Mg2WTe2Cl4 (P3m1, #156); r2SCAN+rVV10; V/N: 23.6 Å3/atom
HgBr (C2/m, #12); optB86b-vdW; V/N: 31.3 Å3/atom; vs lab value: HgBr (I4/mmm): volume 30.00 Å³/atom (diffraction)